{"compound": "Sc3MgC2", "space_group": "P63/mmc", "method": "DFT (r2SCAN)", "D_calc [g cm⁻³]": 2.84, "decomposition energy ΔE_d (compound minus competing phases) [meV atom⁻¹]": 24, "cohesive energy E_c [eV atom⁻¹]": 5.34, "density of states at the Fermi energy [per eV per atom]": 0.27}
{"compound": "LiSr2(SO4)2(OH)", "space_group": "P31", "method": "DFT (r2SCAN)", "E_form [eV atom⁻¹]": -2.22}
{"compound": "La2CoAlO6", "space_group": "R-3", "method": "DFT (r2SCAN)", "D_calc [g cm⁻³]": 7.00, "decomposition energy ΔE_d (compound minus competing phases) [meV atom⁻¹]": 1, "cohesive energy E_c [eV atom⁻¹]": 6.41}
{"compound": "W3Te2Se4", "space_group": "Cm", "method": "DFT (r2SCAN)", "bulk elastic modulus [GPa]": 30}
{"compound": "ZnTcO3F3(001) surface", "space_group": "P21", "method": "r2SCAN+rVV10", "remark": "about 0.9 eV more on a face of like energy", "electron affinity at the semilocal level [eV]": 6.18, "semilocal IP [eV]": 8.85}
{"compound": "Pr3Si2", "space_group": "R-3", "system": "(0001) surface", "method": "DFT (PBEsol)", "surface formation energy [J/m^2]": 0.97}
{"compound": "Ba3O2Te", "space_group": "Cmcm", "method": "r2SCAN+rVV10", "calculated energy band gap [eV]": 2.08}
{"compound": "Y5W2O12", "space_group": "C2/m", "method": "r2SCAN+U", "cell volume per atom [Å3/atom]": 13.2}
{"compound": "ZrSn3O8", "space_group": "Pmn21", "system": "(010) surface, another cut", "method": "DFT (r2SCAN)", "surface formation energy [J/m^2]": 1.46}
{"compound": "RaAgAuGeS4", "space_group": "P21212", "method": "hybrid DFT (HSE06)", "calculated lowest direct bandgap [eV]": 2.10}
{"compound": "Sc3HfZrCN4", "space_group": "R3m", "method": "DFT (r2SCAN)", "shear modulus [GPa]": 178, "Young's modulus [GPa]": 424}
{"compound": "SrCa3Zr16C12N8", "space_group": "R-3m", "method": "DFT (r2SCAN)", "D_calc [g cm⁻³]": 6.01, "decomposition energy ΔE_d (compound minus competing phases) [meV atom⁻¹]": 35, "density of states at the Fermi energy [per eV per atom]": 0.11}
{"compound": "BaAu2O4", "space_group": "I41/a", "method": "r2SCAN for the defects, against the other code's G0W0 band edges", "p-type pinning energy E_pin(p) − E_VBM(G₀W₀) [eV]": -0.99, "n-type doping limit below the G0W0 CBM [eV]": -0.43}
{"compound": "Ta8Nb4N12H", "space_group": "Amm2", "system": "NSP calculation", "method": "DFT (r2SCAN)", "D_calc [g cm⁻³]": 12.81, "cohesive energy E_c [eV atom⁻¹]": 7.14, "density of states at the Fermi energy [per eV per atom]": 0.064}
{"compound": "wurtzite cadmium oxide", "space_group": "P63mc", "method": "DFT (r2SCAN)", "total magnetic moment per atom [μB per atom]": 0.00}
{"compound": "SrCaTiGeO6", "space_group": "I-4", "method": "hybrid DFT (HSE06)", "E_form [eV atom⁻¹]": -2.79}
{"compound": "Gd4Cr4SiO20", "space_group": "C2/m", "method": "DFT (r2SCAN)", "bulk elastic modulus [GPa]": 92}
{"compound": "Na2ZrSnTe4", "space_group": "P2/c", "method": "r2SCAN+rVV10", "total magnetic moment per atom [μB per atom]": 0.00}
{"compound": "Tc4CoIr3", "space_group": "Amm2", "method": "DFT (r2SCAN)", "total magnetic moment per atom [μB per atom]": 0.00}
{"compound": "Mo2ReAsTe3", "space_group": "P-1", "method": "DFT (r2SCAN)", "D_calc [g cm⁻³]": 7.82, "decomposition energy ΔE_d (compound minus competing phases) [meV atom⁻¹]": 96, "cohesive energy E_c [eV atom⁻¹]": 4.25, "density of states at the Fermi energy [per eV per atom]": 0.19}
{"compound": "FeIrGaGe", "space_group": "F-43m", "method": "DFT (r2SCAN)", "maximum magnetic moment on an individual atom [Bohr magnetons]": 2.43, "μ_0M_s [T]": 0.00, "magnitude of the spin polarisation P at the Fermi energy [%]": 0.00, "lowest energy among non-FM spin configurations, referenced to FM [meV per magnetic atom]": -225}
{"compound": "Mo3ZnSi5", "space_group": "P6122", "method": "DFT (r2SCAN)", "D_calc [g cm⁻³]": 6.72, "cohesive energy E_c [eV atom⁻¹]": 4.99, "density of states at the Fermi energy [per eV per atom]": 0.421}
{"compound": "tetraindium tritelluride (In4Te3)", "space_group": "Pnnm", "method": "r2SCAN+rVV10", "cell volume per atom [Å3/atom]": 32.1, "measured": "volume 31.62 Å³/atom (diffraction)"}
{"compound": "Mg5Sn2Se3I8", "space_group": "P-3m1", "method": "DD-RSH-CAM with spin-orbit coupling", "calculated energy band gap [eV]": 1.23}